Relaxed structures from a DFT study of interstitial Mn in GeO2 (P3121)

They can include metastable forms and reference structures, such as a clean host or a free molecule. Learned potentials proposed many of the starting structures, and made any amorphous part.

A periodic cell (24 Ge, 1 Mn and 48 O atoms, charge +7, net moment 4 μB), relaxed in DD-RSH-CAM with forces of up to 0.17 eV/Å left:
73
Lattice="-4.9875 -8.6387 0 -9.9751 0 0 0 0 -11.3487" pbc="T T T"
Ge -6.045 -1.944 -11.289
Ge -3.734 -6.451 -11.25
Mn -10.269 -7.04 -10.968
O -1.681 -0.606 -10.741
O -6.588 -0.412 -10.652
O -4.047 -4.909 -10.6
O -8.844 -4.828 -10.638
Ge -7.55 -5.918 -10.439
O -11.189 -3.334 -10.254
O -6.248 -3.213 -10.151
O -8.518 -7.366 -10.091
O -13.84 -7.601 -10.009
Ge -10.037 -4.293 -9.496
Ge -2.714 -0.21 -9.451
O -10.785 -6.005 -9.356
Ge -5.153 -4.312 -9.436
Ge -7.84 -0.208 -9.414
O -6.43 -5.626 -9.037
O -8.777 -1.572 -9.006
O -3.886 -1.328 -8.95
O -11.852 -8.409 -8.077
O -6.822 -8.224 -8.118
O -4.447 -3.857 -7.974
O -9.465 -3.965 -7.948
Ge -6.331 -6.72 -7.522
Ge -8.818 -2.42 -7.492
Ge -3.806 -2.316 -7.525
O -4.698 -6.638 -7.099
O -2.184 -2.456 -7.022
O -7.223 -2.699 -6.939
Ge -11.42 -7.595 -6.68
O -9.754 -7.226 -6.659
O -9.668 -1.587 -6.259
O -4.722 -1.614 -6.253
O -7.248 -6.075 -6.231
O -12.188 -6.202 -6.073
Ge -3.888 -6.126 -5.676
Ge -6.301 -1.953 -5.736
Ge -1.317 -1.751 -5.73
Ge -8.832 -6.225 -5.633
O -6.907 -0.259 -5.422
O -9.339 -4.65 -5.226
O -1.965 -0.238 -5.182
O -4.348 -4.587 -5.071
O -14.022 -7.272 -4.385
O -11.333 -2.798 -4.328
O -6.377 -2.816 -4.247
O -8.9 -7.15 -4.018
Ge -10.338 -4.1 -3.962
Ge -12.849 -8.41 -3.927
Ge -5.432 -4.17 -3.832
Ge -7.691 -8.505 -3.7
O -8.677 -1.125 -3.295
O -10.963 -5.404 -3.079
O -6.292 -5.41 -3.072
O -3.797 -1.048 -3.118
O -11.546 -8.051 -2.89
Ge -10.27 -6.937 -2.75
O -9.002 -3.653 -2.709
O -4.264 -3.676 -2.453
O -6.674 -8.058 -2.413
Ge -5.934 -6.615 -1.897
Ge -8.436 -2.075 -1.91
Ge -3.532 -2.085 -1.8
O -4.276 -6.857 -1.468
O -1.928 -2.509 -1.469
O -6.84 -2.359 -1.411
O -9.53 -7.198 -1.244
O -9.398 -1.825 -0.541
O -6.462 -6.036 -0.35
O -4.399 -1.742 -0.385
O -11.896 -6.326 -0.316
Ge -11.03 -2.05 -0.053

A periodic cell (24 Ge, 1 Mn and 48 O atoms, charge +6, net moment 5 μB), relaxed in DD-RSH-CAM with forces of up to 0.21 eV/Å left:
73
Lattice="-4.9875 -8.6387 0 -9.9751 0 0 0 0 -11.3487" pbc="T T T"
Ge -11.123 -2.063 -11.326
Ge -5.934 -2.087 -11.346
Ge -3.757 -6.41 -11.24
O -8.908 -4.815 -10.778
O -6.797 -0.618 -10.7
O -1.638 -0.59 -10.631
O -4.06 -4.951 -10.466
Ge -8.536 -0.744 -10.322
O -14.001 -7.763 -10.199
O -8.869 -7.534 -10.167
O -11.161 -3.362 -10.214
O -6.18 -3.189 -10.094
Mn -11.032 -7.652 -9.802
Ge -9.955 -4.347 -9.523
Ge -2.803 -0.117 -9.454
Ge -5.266 -4.425 -9.327
O -10.89 -5.899 -9.074
O -9.006 -1.764 -9.087
O -3.891 -1.357 -9.002
O -6.381 -5.649 -8.896
O -11.519 -8.314 -8.198
O -7.012 -8.181 -8.054
O -9.35 -4.064 -7.964
O -4.452 -3.877 -7.917
Ge -3.77 -2.338 -7.583
Ge -6.369 -6.692 -7.533
Ge -8.803 -2.481 -7.513
O -7.161 -2.562 -7.061
O -2.152 -2.498 -7.066
O -4.748 -6.88 -6.989
Ge -11.273 -7.535 -6.705
O -9.656 -7.024 -6.615
O -9.64 -1.628 -6.299
O -4.649 -1.599 -6.284
O -12.188 -6.177 -6.216
O -7.128 -6.007 -6.14
Ge -6.244 -1.898 -5.806
Ge -1.295 -1.789 -5.766
Ge -3.836 -6.291 -5.713
Ge -8.72 -6.036 -5.575
O -6.821 -0.194 -5.445
O -1.923 -0.252 -5.274
O -4.373 -4.628 -5.099
O -9.176 -4.47 -5.107
O -13.794 -7.188 -4.258
O -11.314 -2.785 -4.346
O -6.355 -2.775 -4.33
O -8.787 -7.092 -4.052
Ge -7.615 -8.486 -3.785
Ge -12.654 -8.386 -3.833
Ge -10.219 -3.972 -3.812
Ge -5.418 -4 -3.611
O -10.969 -5.451 -3.326
O -8.57 -1.014 -3.16
O -6.294 -5.358 -3.122
O -3.724 -0.98 -3.143
O -11.304 -8.085 -2.839
Ge -10.139 -6.836 -2.8
O -6.48 -8.058 -2.594
O -4.17 -3.636 -2.539
O -9.288 -3.567 -2.41
Ge -5.947 -6.579 -1.945
Ge -8.463 -2.181 -1.924
Ge -3.515 -2.163 -1.929
O -4.288 -6.678 -1.482
O -1.879 -2.433 -1.461
O -9.276 -6.918 -1.363
O -6.88 -2.487 -1.381
O -4.36 -1.691 -0.49
O -6.729 -6.247 -0.438
O -9.343 -1.607 -0.381
O -11.891 -6.577 -0.005
Ge -8.38 -6.326 -0.031

A periodic cell (24 Ge, 1 Mn and 48 O atoms, charge +5, net moment 4 μB), relaxed in DD-RSH-CAM with forces of up to 0.12 eV/Å left:
73
Lattice="-4.9875 -8.6387 0 -9.9751 0 0 0 0 -11.3487" pbc="T T T"
O -11.8 -6.456 -11.199
Ge -13.656 -6.409 -11.186
O -8.922 -4.803 -10.778
O -6.766 -0.659 -10.68
O -1.612 -0.522 -10.645
O -4.087 -4.94 -10.491
O -11.166 -3.271 -10.256
Ge -8.51 -0.75 -10.322
O -8.832 -7.51 -10.154
O -13.919 -7.762 -10.147
O -6.189 -3.211 -10.096
Mn -10.943 -7.75 -9.783
Ge -10.043 -4.353 -9.578
Ge -2.754 -0.082 -9.434
O -11.094 -5.852 -9.317
Ge -5.267 -4.436 -9.327
O -8.977 -1.79 -9.104
O -3.878 -1.301 -9.006
O -6.359 -5.666 -8.862
O -11.489 -8.287 -8.189
O -6.95 -8.182 -8.033
O -9.458 -4.083 -8
O -4.414 -3.855 -7.969
Ge -3.779 -2.316 -7.595
Ge -6.281 -6.702 -7.486
Ge -8.827 -2.531 -7.532
O -2.158 -2.451 -7.083
O -7.192 -2.62 -7.044
O -4.673 -6.881 -6.95
Ge -11.284 -7.555 -6.66
O -9.653 -7.063 -6.573
O -9.644 -1.653 -6.323
O -4.694 -1.571 -6.337
O -12.162 -6.185 -6.181
O -7.112 -6.039 -6.126
Ge -6.249 -1.965 -5.787
Ge -1.293 -1.787 -5.768
Ge -3.832 -6.144 -5.655
Ge -8.699 -6.065 -5.565
O -6.823 -0.232 -5.445
O -4.358 -4.601 -5.153
O -1.895 -0.253 -5.238
O -9.155 -4.488 -5.114
O -11.296 -2.798 -4.362
O -13.792 -7.194 -4.268
O -6.28 -2.796 -4.3
O -8.746 -7.09 -4.017
Ge -12.659 -8.381 -3.863
Ge -5.244 -4.092 -3.769
Ge -10.206 -3.988 -3.825
Ge -7.565 -8.483 -3.74
O -10.942 -5.465 -3.33
O -8.551 -1.037 -3.2
O -6.202 -5.364 -3.121
O -3.711 -0.958 -3.134
O -11.313 -8.083 -2.847
Ge -10.125 -6.857 -2.806
O -6.451 -8.047 -2.535
O -4.205 -3.635 -2.481
O -9.308 -3.555 -2.409
Ge -8.449 -2.181 -1.95
Ge -5.879 -6.548 -1.932
Ge -3.539 -2.172 -1.938
O -1.879 -2.358 -1.492
O -4.228 -6.724 -1.416
O -6.896 -2.501 -1.363
O -9.322 -6.915 -1.327
O -4.367 -1.669 -0.491
O -6.726 -6.214 -0.45
O -9.332 -1.558 -0.409
Ge -8.372 -6.302 -0.038
Ge -5.926 -2.123 -0.006
Ge -11.111 -1.987 -0.021

A periodic cell (24 Ge, 1 Mn and 48 O atoms, charge -2, net moment 3 μB), relaxed in DD-RSH-CAM with forces of up to 0.12 eV/Å left:
73
Lattice="-4.9875 -8.6387 0 -9.9751 0 0 0 0 -11.3487" pbc="T T T"
Ge -13.708 -6.49 -11.282
O -10.365 -5.314 -11.282
Ge -1.192 -2.011 -11.34
Ge -6.184 -1.931 -11.308
O -4.409 -4.9 -10.857
O -1.89 -0.521 -10.872
Mn -11.284 -7.014 -10.695
O -6.819 -0.441 -10.739
O -8.903 -7.375 -10.274
O -8.391 -4.628 -10.302
O -4.419 -7.599 -10.023
O -11.071 -3.06 -10.005
O -6.132 -2.932 -9.931
Ge -10.015 -4.423 -9.659
Ge -7.845 -8.553 -9.596
Ge -5.25 -4.33 -9.497
Ge -12.967 -8.461 -9.354
O -11.052 -5.771 -8.956
O -8.723 -1.32 -8.888
O -3.804 -1.203 -8.947
O -6.281 -5.469 -8.762
O -6.901 -8.088 -8.227
O -4.16 -3.859 -8.231
O -9.491 -3.888 -8.036
O -11.924 -8.207 -7.869
Ge -3.671 -2.326 -7.653
Ge -6.187 -6.675 -7.581
Ge -8.716 -2.442 -7.6
Ge -11.173 -6.708 -7.51
O -9.569 -6.956 -6.959
O -4.587 -6.944 -7.004
O -7.119 -2.76 -7.022
O -2.088 -2.522 -7.037
O -12.069 -5.928 -6.257
O -4.612 -1.8 -6.312
O -7.049 -6.15 -6.181
O -9.538 -1.773 -6.223
Ge -6.212 -2.051 -5.759
Ge -3.676 -6.285 -5.697
Ge -1.169 -1.998 -5.691
Ge -8.659 -6.345 -5.645
O -6.835 -0.543 -5.265
O -9.255 -4.855 -5.054
O -4.328 -4.804 -5.136
O -1.773 -0.498 -5.124
O -8.783 -7.475 -4.367
O -13.644 -7.36 -4.365
O -11.229 -3.086 -4.36
O -6.258 -3.052 -4.354
Ge -7.635 -0.002 -3.85
Ge -5.297 -4.355 -3.787
Ge -2.751 -0.051 -3.778
Ge -10.246 -4.353 -3.738
O -6.29 -5.645 -3.271
O -3.707 -1.374 -3.263
O -8.68 -1.211 -3.226
O -11.268 -5.567 -3.114
O -11.423 -8.254 -2.713
O -6.736 -8.23 -2.48
O -9.221 -3.799 -2.473
O -4.341 -3.879 -2.444
Ge -10.962 -6.771 -1.865
Ge -6.167 -6.711 -1.9
Ge -3.696 -2.395 -1.882
Ge -8.649 -2.294 -1.903
O -9.22 -6.777 -1.623
O -4.544 -6.934 -1.435
O -2.111 -2.672 -1.298
O -7.076 -2.572 -1.289
O -6.975 -6.061 -0.556
O -9.605 -1.689 -0.624
O -4.597 -1.706 -0.596
Ge -8.661 -5.982 -0.097

A periodic cell (24 Ge, 1 Mn and 48 O atoms, charge +7), relaxed in DD-RSH-CAM with forces of up to 0.20 eV/Å left:
73
Lattice="-4.9875 -8.6387 0 -9.9751 0 0 0 0 -11.3487" pbc="T T T"
Ge -8.221 -6.184 -11.321
Ge -6.067 -1.884 -11.329
Ge -5.31 -7.547 -11.175
O -8.699 -4.565 -10.907
O -1.491 -0.358 -10.813
O -6.833 -0.479 -10.733
O -3.681 -4.346 -10.397
Mn -12.109 -4.669 -10.3
O -10.996 -3.252 -10.283
O -8.699 -7.316 -10.113
O -6.217 -3.14 -10.118
O -14.164 -7.738 -9.9
Ge -9.162 -3.488 -9.677
Ge -7.796 -8.606 -9.484
Ge -8.013 -0.34 -9.512
Ge -5.257 -4.218 -9.255
O -8.833 -1.867 -9.302
O -3.665 -1.373 -9.077
O -11.781 -5.361 -9.031
O -5.995 -5.705 -8.929
O -6.787 -8.195 -8.172
O -12.196 -8.536 -8.05
O -9.295 -4.203 -8.124
O -4.444 -3.743 -7.865
Ge -3.752 -2.202 -7.554
Ge -6.255 -6.703 -7.528
O -2.179 -2.554 -7.028
O -9.898 -7.262 -6.764
O -7.189 -2.914 -6.769
Ge -11.551 -7.719 -6.739
Ge -8.844 -3.31 -6.722
O -4.86 -6.972 -6.586
O -7.402 -5.975 -6.456
O -4.791 -1.441 -6.406
O -9.641 -1.9 -6.193
O -12.242 -6.321 -6.041
Ge -8.911 -6.291 -5.782
Ge -6.231 -2.002 -5.69
Ge -1.327 -1.838 -5.747
Ge -3.873 -6.085 -5.534
O -9.354 -4.562 -5.436
O -6.887 -0.294 -5.354
O -2.049 -0.315 -5.384
O -4.258 -4.51 -5.072
O -11.372 -2.813 -4.308
O -8.801 -7.13 -4.165
O -6.222 -2.78 -4.175
O -13.792 -7.151 -3.986
Ge -7.677 -8.564 -3.855
Ge -10.243 -3.994 -3.878
Ge -12.528 -8.425 -3.736
Ge -5.212 -4.089 -3.68
O -10.888 -5.506 -3.432
O -5.963 -5.584 -3.248
O -8.53 -1.03 -3.199
O -3.802 -0.961 -3.112
O -6.396 -8.231 -2.793
O -11.199 -8.043 -2.752
Ge -10.016 -6.806 -2.753
Ge -5.201 -7.016 -2.739
O -9.045 -3.656 -2.729
O -4.236 -3.669 -2.362
Ge -8.421 -2.248 -1.987
Ge -3.696 -2.142 -1.861
O -8.976 -6.667 -1.448
O -6.862 -2.502 -1.378
O -2.068 -2.502 -1.393
O -4.391 -7.404 -1.28
O -9.417 -1.751 -0.635
O -4.444 -1.577 -0.427
Ge -11.041 -1.919 -0.198
O -6.498 -6.341 -0.134
O -11.694 -5.517 -0.091

A periodic cell (24 Ge, 1 Mn and 48 O atoms, charge +7), relaxed in DD-RSH-CAM with forces of up to 0.37 eV/Å left:
73
Lattice="-4.9875 -8.6387 0 -9.9751 0 0 0 0 -11.3487" pbc="T T T"
Ge -6.162 -1.803 -11.317
Ge -5.292 -7.397 -11.179
Ge -8.257 -6.134 -11.237
O -8.708 -4.517 -10.841
Mn -12.314 -4.406 -10.798
O -6.914 -0.356 -10.806
O -1.475 -0.229 -10.82
O -4.322 -4.924 -10.635
O -10.842 -3.067 -10.205
O -8.708 -7.288 -10.04
O -6.309 -2.975 -10.033
O -14.189 -7.651 -9.875
Ge -9.195 -3.412 -9.615
Ge -8.024 -0.254 -9.508
Ge -7.743 -8.553 -9.449
Ge -5.442 -4.249 -9.346
O -8.728 -1.803 -9.224
O -3.524 -1.397 -9.15
O -11.931 -5.465 -8.901
O -6.382 -5.532 -8.758
O -4.241 -3.864 -8.192
O -12.108 -8.374 -8.136
O -6.756 -8.165 -8.116
O -9.3 -4.185 -8.08
Ge -3.685 -2.314 -7.69
Ge -6.269 -6.662 -7.46
O -2.154 -2.634 -7.023
Ge -11.468 -7.699 -6.755
O -9.803 -7.29 -6.717
O -4.734 -6.845 -6.721
Ge -8.842 -3.327 -6.679
O -7.174 -2.992 -6.716
O -4.763 -1.569 -6.564
O -7.281 -6.089 -6.186
O -9.646 -1.941 -6.11
O -12.142 -6.35 -5.948
Ge -8.86 -6.326 -5.686
Ge -6.164 -2.039 -5.73
Ge -1.351 -1.905 -5.719
Ge -3.798 -6.059 -5.552
O -9.334 -4.6 -5.388
O -6.82 -0.328 -5.427
O -2.039 -0.37 -5.337
O -4.136 -4.479 -5.056
O -11.402 -2.881 -4.276
O -6.086 -2.733 -4.175
O -8.782 -7.176 -4.072
O -13.762 -7.171 -4.024
Ge -10.235 -4.034 -3.86
Ge -7.621 -8.591 -3.802
Ge -12.492 -8.458 -3.821
Ge -5.124 -4.074 -3.679
O -10.875 -5.538 -3.367
O -5.9 -5.574 -3.322
O -8.507 -1.059 -3.306
O -3.673 -1.041 -3.034
O -6.34 -8.216 -2.754
O -11.164 -8.126 -2.817
Ge -5.147 -6.997 -2.774
Ge -10.018 -6.858 -2.699
O -9.074 -3.648 -2.69
O -4.22 -3.701 -2.283
Ge -8.451 -2.203 -2.019
Ge -3.706 -2.168 -1.749
O -6.915 -2.474 -1.364
O -4.356 -7.234 -1.276
O -9.07 -6.664 -1.33
O -2.201 -2.658 -0.979
O -11.859 -6.079 -0.826
O -9.476 -1.534 -0.783
O -4.536 -1.521 -0.412
O -6.539 -6.25 -0.093
Ge -10.978 -1.826 -0.078

A periodic cell (24 Ge and 48 O atoms), relaxed in HSE06 with forces of up to 0.29 eV/Å left:
72
Lattice="-4.9875 -8.6387 0 -9.9751 0 0 0 0 -11.3487" pbc="T T T"
Ge -13.578 -6.285 -11.346
Ge -11.076 -1.972 -11.343
O -9.201 -4.765 -10.829
O -4.191 -4.742 -10.806
O -6.721 -0.432 -10.826
O -1.718 -0.434 -10.829
O -13.747 -7.372 -9.995
O -8.747 -7.38 -9.996
O -11.192 -3.032 -9.966
O -6.224 -3.031 -9.983
Ge -10.19 -4.353 -9.456
Ge -5.211 -4.335 -9.453
Ge -7.73 -0.028 -9.465
Ge -2.729 -0.032 -9.468
O -6.237 -5.644 -8.962
O -3.725 -1.358 -8.963
O -8.738 -1.344 -8.951
O -11.213 -5.653 -8.931
O -11.749 -8.241 -8.083
O -6.752 -8.233 -8.086
O -9.193 -3.948 -8.08
O -4.25 -3.925 -8.056
Ge -11.111 -6.712 -7.559
Ge -6.128 -6.695 -7.577
Ge -8.594 -2.399 -7.571
Ge -3.611 -2.388 -7.561
O -9.493 -6.988 -7.015
O -4.501 -6.944 -7.032
O -6.952 -2.603 -7.046
O -1.975 -2.631 -7.036
O -11.981 -6.036 -6.205
O -6.995 -6.02 -6.226
O -9.451 -1.745 -6.202
O -4.464 -1.699 -6.209
Ge -8.62 -6.288 -5.678
Ge -3.64 -6.275 -5.675
Ge -11.091 -1.961 -5.678
Ge -6.103 -1.935 -5.681
O -9.263 -4.756 -5.177
O -4.247 -4.736 -5.152
O -6.71 -0.386 -5.176
O -1.73 -0.415 -5.179
O -13.734 -7.346 -4.305
O -8.708 -7.327 -4.282
O -11.223 -3.002 -4.287
O -6.236 -2.992 -4.302
Ge -10.214 -4.324 -3.784
Ge -5.228 -4.305 -3.778
Ge -7.706 0 -3.797
Ge -2.699 -0.003 -3.791
O -6.259 -5.6 -3.251
O -8.712 -1.316 -3.278
O -3.715 -1.31 -3.269
O -11.249 -5.61 -3.247
O -11.706 -8.228 -2.421
O -6.676 -8.235 -2.431
O -9.193 -3.919 -2.43
O -4.228 -3.9 -2.412
Ge -11.09 -6.692 -1.892
Ge -6.094 -6.689 -1.899
Ge -8.586 -2.38 -1.903
Ge -3.598 -2.371 -1.893
O -9.443 -6.926 -1.392
O -4.444 -6.894 -1.397
O -6.952 -2.625 -1.367
O -1.969 -2.633 -1.353
O -11.929 -6.068 -0.499
O -6.949 -6.08 -0.51
O -9.447 -1.725 -0.539
O -4.463 -1.707 -0.534
Ge -8.592 -6.302 -0.008
Ge -6.097 -1.964 -0.004
